DFT results

Formula	Space group	lab value	Functional	E<sub>f</sub> [eV atom⁻¹]
Rh2PtInB	P4/mmm	-	r2SCAN meta-GGA	-0.44
ISTm	Pmmn	-	r2SCAN+rVV10	-2.07
Sr2IrGa3	P63/mmc	-	r2SCAN meta-GGA	-0.57
Cl<sub>2</sub>Li	P-1	-	r2SCAN+rVV10	-1.45
Mg<sub>2</sub>NiPtZn<sub>2</sub>Zr<sub>2</sub>	P-4m2	-	r2SCAN meta-GGA	-0.50
CuF<sub>6</sub>Sr	P-1	-	r2SCAN meta-GGA	-2.43
Co<sub>4</sub>MgO<sub>8</sub>	C2/m	-	r2SCAN+U	-1.33
RaCeCl4	#15	-	r2SCAN+U	-2.67
CaCd<sub>2</sub>Pd	Pnma	-	r2SCAN meta-GGA	-0.53
CoF<sub>6</sub>Pu	R-3	-	r2SCAN+U	-3.27
AuBr<sub>3</sub>Rb	C2/m	-	r2SCAN+rVV10	-0.96
HRuSc	Pmma	-	r2SCAN meta-GGA	-0.62
HfPt<sub>7</sub>Si<sub>2</sub>	I4/mmm	-	r2SCAN meta-GGA	-0.95
Mg3Pd2AuIn3	P-62m	-	r2SCAN meta-GGA	-0.50
MnNiTe<sub>3</sub>	R-3	-	r2SCAN meta-GGA	-0.25
F<sub>12</sub>HgNa<sub>6</sub>	R-3	-	r2SCAN meta-GGA	-2.11
BaSrYSbO6	P222	-	r2SCAN meta-GGA	-2.93
Co<sub>6</sub>Fe	C2/m	-	r2SCAN meta-GGA	-0.06
Y2Pt6Sn	C2/m	-	r2SCAN meta-GGA	-0.96
CoIrY<sub>2</sub>	Fm-3m	-	r2SCAN meta-GGA	-0.54
Nb<sub>6</sub>Sn<sub>6</sub>Y	Immm	-	r2SCAN meta-GGA	-0.35
Te<sub>2</sub>Zr	P6<sub>3</sub>mc	Te2Zr (P-3m1): formation enthalpy -294.1 kJ/mol (powder, 298.15 K, fluorine combustion calorimetry)	r2SCAN+rVV10	-1.05
Cs<sub>2</sub>Cu<sub>3</sub>F<sub>12</sub>V	Cm	-	r2SCAN+U	-2.54
TiMnGe	Pnma	-	r2SCAN meta-GGA	-0.55